Calculated properties

Al₄C₃ (space group P6₃mc) by hybrid DFT (HSE06) => E_f -0.17 eV per atom; vs experimental value: Al4C3 (R-3m): formation enthalpy = -50 kcal/mol
chalcopyrite AgGaS2 (space group I-42d) by DFT (r2SCAN) => a-axis lattice thermal conductivity at room temperature (r2SCAN, phonon BTE) 1.10 W/mK, κ_lat,b (300 K, BTE, r2SCAN) 1.10 W/mK, phonon thermal conductivity along the c axis at room temperature from r2SCAN Boltzmann transport calculations 0.92 W/mK, phonon mean free path at 50% cumulative lattice thermal conductivity at room temperature (BTE, r2SCAN) 12.6 nm, directionally averaged lattice thermal conductivity κl at room temperature for a monoisotopic composition (Peierls–Boltzmann equation, r2SCAN) 1.04 W/mK, r2SCAN BTE 4ph share of heat-carrying phonon scattering at room temperature 31.9 %; vs experimental value: thermal conductivity = 1.5 W/(m K) (in the basal plane, 300 K), thermal conductivity = 1.4 W/(m K) (along c, 293 K)
CuInTe2 (space group I-42d) by Boltzmann equation in r2SCAN+rVV10 => relative coherence contribution to the lattice thermal conductivity at room temperature (BTE, r2SCAN) 1.80 %, lattice thermal conductivity anisotropy ratio κ_max/κ_min at room temperature (BTE, r2SCAN) 1.02, lattice contribution to the thermal conductivity along the least conducting axis at room temperature, calculated by solving the BTE with the r²SCAN functional 8.03 W/mK, average frequency-normalised phonon linewidth at room temperature (Boltzmann transport, r2SCAN) 1.42 %, mean phonon thermal conductivity κph at room temperature calculated using r2SCAN with van der Waals corrections 8.15 W/mK; vs experimental value: thermal conductivity = 4.9 W/(m K) (chalcopyrite, 300 K)
Mg₅Te₄S (space group I4̄), temperature: 300, mass of: Mg, mass: 112.4 by Boltzmann equation in r2SCAN+rVV10, with Mg's mass set to 112.4 => r2SCAN Boltzmann-transport lattice thermal conductivity κ_lat at room temperature, averaged over x, y and z, with the mass of one element artificially changed 5.54 W/mK, phonon thermal conductivity κph in the highest-κ direction at room temperature, from the Boltzmann equation with r2SCAN and a modified mass for one element 5.75 W/mK, r2SCAN BTE phonon thermal conductivity κph in the direction of poorest heat conduction at room temperature, with one element assigned a different mass 5.12 W/mK, ratio of κph along the most conductive direction to that along the least conductive at room temperature with one element assigned a different mass (Boltzmann transport, r²SCAN meta-GGA) 1.12, κ_lat (avg., isotopically pure, 300 K, r2SCAN-BTE, mass of one element modified) 5.72 W/mK, mean phonon Γ/ω at room temperature (r2SCAN BTE, atomic mass of one species altered) 1.04 %
Zn₂TeS (space group Cm) by G0W0@r2SCAN (with r2SCAN's spin-orbit coupling added) => smallest direct bandgap in single-shot GW (G₀W₀) with spin–orbit effects 2.33 eV, calculated minimum direct gap minus fundamental gap from G0W0 with spin-orbit coupling 0.00 eV
Ti3Co5 (space group Cmmm) by DFT (r2SCAN) => shear modulus 81 GPa, Young's modulus 210 GPa
stannite CuZn₂GaSe₄ (space group I4̄2m) by r2SCAN+rVV10 => E_f -0.69 eV per atom
HfMo₂O₈ (space group P3̄m1) by hybrid DFT (HSE06) => calculated smallest direct gap 4.87 eV
Li2AgGa2 (space group R-3m), (01-15) surface by DFT (r2SCAN) => surface formation energy 0.60 J/m^2
Sr₂Ir₂Cu (space group Immm) by DFT (r2SCAN) => volume per atom 22.3 A^3/atom
wurtz-stannite AgCd₂GaS₄(110) surface by r2SCAN+rVV10 => surface formation energy 0.47 J/m^2
HgZn₂Te₃ (space group Cc) by AMSET without the carriers' screening of phonons (r2SCAN's bands fitted to HSE06's, with spin-orbit coupling) => POP share of the total hole scattering rate at 600 K (pure crystal) 94 %, thermoelectric power factor (PF) anisotropy ratio, best/worst axis, with hole doping optimized for the best axis (AMSET, T = 600 K) 1.1, maximum p-type power factor along the best axis at 600 K from AMSET 12.5 μW/(cm K²), AMSET electrical conductivity at 600 K for a hole concentration of 10¹⁹ cm⁻³ 42 S/cm, AMSET-calculated mobility at 600 K for a hole concentration of 10¹⁹ cm⁻³ 26 cm²/Vs
Li₄Lu₂O₅ (space group Cmmm) by DFT (r2SCAN) => volume per atom 11.6 A^3/atom
Ca₂CuNiN₂ (space group Pmmm) by DFT (r2SCAN) => net magnetic moment μ 0.00 Bohr magnetons per atom
CsAgTe₃ (space group C2/c) by Boltzmann equation in r2SCAN+rVV10 => relative coherence contribution to the lattice thermal conductivity at room temperature (BTE, r2SCAN) 30.23 %, lattice thermal conductivity anisotropy ratio κ_max/κ_min at room temperature (BTE, r2SCAN) 1.80, lattice contribution to the thermal conductivity along the least conducting axis at room temperature, calculated by solving the BTE with the r²SCAN functional 0.24 W/mK, average frequency-normalised phonon linewidth at room temperature (Boltzmann transport, r2SCAN) 7.81 %, direction-averaged lattice contribution to the thermal conductivity at room temperature from Boltzmann transport theory at the r2SCAN level 0.33 W/mK
orthorhombic ZnSnN₂ (space group Pna2₁) by DFT (r2SCAN) => a-axis lattice thermal conductivity at room temperature (r2SCAN, phonon BTE) 45.13 W/mK, κ_lat,b (300 K, BTE, r2SCAN) 44.19 W/mK, phonon thermal conductivity along the c axis at room temperature from r2SCAN Boltzmann transport calculations 46.81 W/mK, phonon mean free path at 50% cumulative lattice thermal conductivity at room temperature (BTE, r2SCAN) 266.7 nm, directionally averaged lattice thermal conductivity κl at room temperature for a monoisotopic composition (Peierls–Boltzmann equation, r2SCAN) 52.86 W/mK, r2SCAN BTE 4ph share of heat-carrying phonon scattering at room temperature 5.8 %
LaAgOSe (space group P4/nmm) by AMSET without the carriers' screening of phonons (r2SCAN's bands fitted to HSE06's, with spin-orbit coupling) => AMSET hole drift mobility at T = 900 K 3 cm²/Vs, maximum p-type power factor at 900 K from AMSET 4.1 μW/(cm K²), Seebeck coefficient calculated with AMSET at 900 K and a hole concentration of 10¹⁹ cm⁻³ 443 μV K⁻¹, p-type zT_max at 900 K for an assumed κ_lat 0.28, AMSET hole mobility along the second-best axis at 900 K 4 cm²/Vs, intrinsic hole–polar-phonon scattering rate at 900 K 555.6 per ps
wolframite-type ScTaO₄, temperature: 300 by Boltzmann equation in r2SCAN => κl,avg at room temperature (r²SCAN) 9.4 W/mK, lattice contribution to the thermal conductivity along the least conducting axis at room temperature, calculated by solving the BTE with the r²SCAN functional 6.74 W/mK, lattice thermal conductivity anisotropy ratio κ_max/κ_min at room temperature (BTE, r2SCAN) 1.76, average frequency-normalised phonon linewidth at room temperature (Boltzmann transport, r2SCAN) 1.58 %, relative coherence contribution to the lattice thermal conductivity at room temperature (BTE, r2SCAN) 4.09 %
beta-VTeO₄ (space group P2₁/c) by r2SCAN+U (remark: without LO-TO splitting) => top zone-centre optical mode 943 cm-1
MgCd₃S₄ (space group I4̄2m) by r2SCAN+rVV10 => shear modulus 17 GPa, Young's modulus 47 GPa
NaInSe2 (space group R-3m) by DFT (r2SCAN) => E_f -1.01 eV per atom
Mg₄ZnO₅ (space group C2/m) by r2SCAN+rVV10 => E_f -2.74 eV per atom
Hf₂Ta₂C₃ (space group R3̄m), spin-orbit: if heavy by the bands' velocities (r2SCAN, with PBEsol's spin-orbit correction) => r2SCAN plasma energy including any spin-orbit correction 3.72 eV
rocksalt LaSe, gap: HSE06, wavelength: 365, period: 100, width: 30, height: 150 by PBEsol, with independent particles => Re(ñ) of the film at 365 nm 2.28, film extinction coefficient at 365 nm 0.46
Mn₂FeTaO₆ (space group R3) by derived from displacements and Berry phases for the dielectric response (r2SCAN+U) => average polar-mode frequency ⟨ω⟩ 259 cm-1
RhSbSe (space group P213) by DD-r2SCANH with spin-orbit coupling => calculated energy band gap 1.04 eV
skutterudite Sn₃Ir₂S₃ (space group R3̄) by a photodiode's simulation (drift-diffusion, with HSE06's gap and AMSET on r2SCAN's bands) => photodiode saturation current density 4351.9 A/cm²
Sn₃WO₆ (space group C2/c) by DFT (r2SCAN) => net magnetic moment μ 0.00 Bohr magnetons per atom
ScAsTe (space group Pnma) by hybrid DFT (HSE06) => calculated energy band gap 0.51 eV
TlBa₂TaO₆(331) surface (space group Fm3̄m) by DFT (r2SCAN) (remark: may be polar) => surface formation energy 1.13 J/m^2
SnP2Se6 (space group R3) by PBEsol, with HSE06's band energies => τm (holes) 13 fs, hole mobility along the highest-mobility axis (full matrix elements) 34 cm²/Vs, thermopower magnitude at a hole density of 10¹⁸ cm⁻³ from the same model 580 μV K⁻¹, hole DOS effective mass from the HSE06 band structure 3.02 m_e, μ(m*_DOS/m0)^(3/2) for holes 120 cm²/Vs, μp in the basal plane of a uniaxial (tetragonal, trigonal or hexagonal) crystal 34 cm²/Vs
NaMgBO₃(011) surface (space group C2/c) by r2SCAN+rVV10 => surface formation energy 1.08 J/m^2